Within MACE-MPA-0 (machine-learned potential), FeCuBr2I2 (P1) (under biaxial strain of +2% in the (001) plane) is found to have an atomic volume of 38 A^3/atom.

PbHgSe2 (C2/m) was studied in DFT-PBEsol, where its atomic volume equals 25 A^3/atom.

Within PET-OMAD-S (machine-learned potential), GaTi3 (I4/mmm) is found to have an atomic volume of 16 A^3/atom. In the lab, GaTi3 (P63/mmc) shows a volume of 16.54 Å³/atom (diffraction).

Cr2N (I4_1/amd) was studied in DFT-PBEsol, where its atomic volume equals 9 A^3/atom. As measured, Cr2N (P-31m) has a volume of 9.97 Å³/atom (diffraction).

Within DFT-r2SCAN, Ga7N2As3Sb2 (R3m) (at 1 GPa) is found to have an atomic volume of 21 A^3/atom.

Within r2SCAN+D3(BJ), ordered Hf0.25Zr0.75S0.25Te1.75 (P3m1) (under biaxial strain of -1.6% in the (0001) plane) is found to have an atomic volume of 29 A^3/atom.

Within PET-OMat-S (machine-learned potential), tetragonal rutile VO2 is found to have an atomic volume of 10 A^3/atom. Experiment gives it a volume of 9.77 Å³/atom (diffraction).

Hf4BC3 (Pm-3m) was studied in BLYP, where its atomic volume equals 13 A^3/atom.

InMg6Ba2 (P-3m1) was studied in PET-OMat-S (machine-learned potential), where its atomic volume equals 31 A^3/atom.

Within r2SCAN+rVV10, Ba2HgS3 (Pnma) is found to have an atomic volume of 28 A^3/atom.

Within GFN1-xTB (tight binding), 3R-NbS2 (remark: doubtful: it relaxed to a cell whose proportions differ from the given one's by over 8%) is found to have an atomic volume of 16 A^3/atom.

Within DFT-r2SCAN, FeRuMg2O6 (R3) (ordered, space group R3, 77% unlike pairs) (remark: doubtful) is found to have an atomic volume of 10 A^3/atom.

Cd2Zn5Te7 (R3m) (+1% biaxial strain in the (0001) plane) was studied in bond-order (force field), where its atomic volume equals 29 A^3/atom.

Ba3Bi2P4 (C2/c) was studied in DFT-PBEsol, where its atomic volume equals 31 A^3/atom.

Zn7S3Se4 (Imm2) (under biaxial strain of +0.5% in the (001) plane) was studied in DFT-r2SCAN, where its atomic volume equals 21 A^3/atom.

Within r2SCAN+D3(BJ), C26H8Br2F14N2O4 (P-1) (at 1 GPa) is found to have an atomic volume of 11 A^3/atom. In the lab, C26H8Br2F14N2O4 (P-1) at ambient pressure shows a volume of 11.57 Å³/atom (100 K, diffraction).